| Crystal | Symmetry | System | Functional | Remark | Result | experiment |
|---|---|---|---|---|---|---|
| AuCuS | Cmcm, no. 63 | - | PET-MAD-S 1.6 (machine-learned potential) | - | cell volume per atom 18.6 Å^3/atom | - |
| TlAlPo2 | I4/mcm | - | PET-MAD-S 1.6 (machine-learned potential) | - | Voigt–Reuss–Hill shear modulus 11.29 GPa; Hill-averaged Young's modulus 29.10 GPa; C$_{11}$ 30.05 GPa; C$_{12}$ 16.30 GPa; C$_{13}$ 16.23 GPa; C$_{33}$ 56.88 GPa | - |
| tetragonal CsO2 | I4/mmm | -1.2% biaxial strain in the (001) plane | DFT (r2SCAN) | - | ε$_{⊥}$ (normal to the (001) plane) 0.185 % | - |
| TaMoReSe$_{6}$ | Cm, no. 8 | - | HSE06+D3(BJ) | - | calculated E$_{g}$ (direct) 1.371 eV | - |
| C$_{11}$H$_{15}$CuCl$_{2}$N$_{2}$O$_{2}$ | P1, no. 1 | pressurized to 1 GPa | r2SCAN+D3(BJ) | - | a-axis lattice constant 5.692 Å; lattice constant c 9.463 Å; mass density 1.892 g/cm^3; nearest-neighbor distance averaged over all atoms 1.201 Å; maximum distance from H to its first-shell neighbors 1.096 Å; volume strain ε$_{V}$ -5.514 % | - |
| Sr2RuAlSe6 | Fm-3m | - | OFR2 | - | cell volume per atom 24.0 Å^3/atom | - |
| CrCo$_{2}$Sn | Fm$\bar{3}$m, no. 225 | - | MACE-MPA-0 (machine-learned potential) | - | longitudinal sound velocity v$_{l}$ (polycrystalline) 5.062 km s⁻¹; transverse sound velocity v$_{t}$ of the polycrystalline aggregate 2.490 km s⁻¹; elastic Debye temperature θ$_{D}$ 351.0 K | - |
| A15 Mo$_{3}$Sn | - | - | PBEsol+DMFT | - | long-time d-shell moment in the paramagnet (maximum over sites) 0.064 Bohr magnetons; largest instantaneous d-shell magnetic moment 1.768 Bohr magnetons; quasiparticle mass enhancement 1.123 | - |
| Al$_{2}$Se$_{3}$ (aluminium selenide) | Pna2$_{1}$, no. 33 | pressurized to 6 GPa | GW (G0W0@r2SCAN) | - | calculated E$_{g}$ (direct) 1.814 eV | Al2Se3 (defect wurtzite, P63mc) at ambient pressure: band gap 3.1 eV (300 K) |
| MnFe$_{2}$Al | F$\bar{4}$3m, no. 216 | - | r2SCAN-L | not the ground state | total magnetic moment per atom 1.91 μB/atom | MnFe2Al (Fm-3m): saturation moment per atom 0.395 μB (magnetization) |
| KB$_{2}$AsO$_{6}$ | R$\bar{3}$, no. 148 | in the KB$_{2}$SbO$_{6}$ lattice | SCAN | doubtful | m$_{h}$* (harmonic average over directions) 3.382 m₀ | - |
| tetragonal calcium titanium oxide | I4/mcm, no. 140 | uniaxial strain ε = +2.4% along [100] | evGW@r2SCAN | - | calculated E$_{g}$ (direct) 4.886 eV | unstrained CaTiO3 (orthorhombic perovskite, Pnma): smallest direct gap 3.5 eV (Gamma-Gamma, approximate) |
| HfPdNiGa | F$\bar{4}$3m, no. 216 | - | hybrid DFT (HSE06) | - | calculated band gap 0.00 eV | - |
| Al$_{2}$NP | R3m, no. 160 | pressurized to 8 GPa | hybrid DFT (HSE06) | - | calculated band gap 0.33 eV | - |
| NaBiS2 | Cmmm | - | PET-MAD-S 1.6+D3(BJ) (machine-learned potential) | - | Voigt–Reuss–Hill shear modulus 28.63 GPa; Hill-averaged Young's modulus 71.53 GPa; highest Γ-point phonon frequency of the simulation cell 269.2 cm^-1; energy relative to the I41/amd ordering -11.77 meV/atom; Poisson's ratio (Voigt–Reuss–Hill average) 0.249; longitudinal sound velocity v$_{l}$ (polycrystalline) 4.032 km s⁻¹ | - |
| Ba$_{5}$Ga$_{5}$Sn | P$\bar{6}$m2, no. 187 | +3.6% biaxial strain parallel to (0001) | DFT (r2SCAN) | - | D(E) averaged from about 0.4 eV below to about 0.4 eV above E$_{F}$ 0.356 states/eV per atom; mean in-plane normal stress in the tension-positive convention 0.840 GPa | - |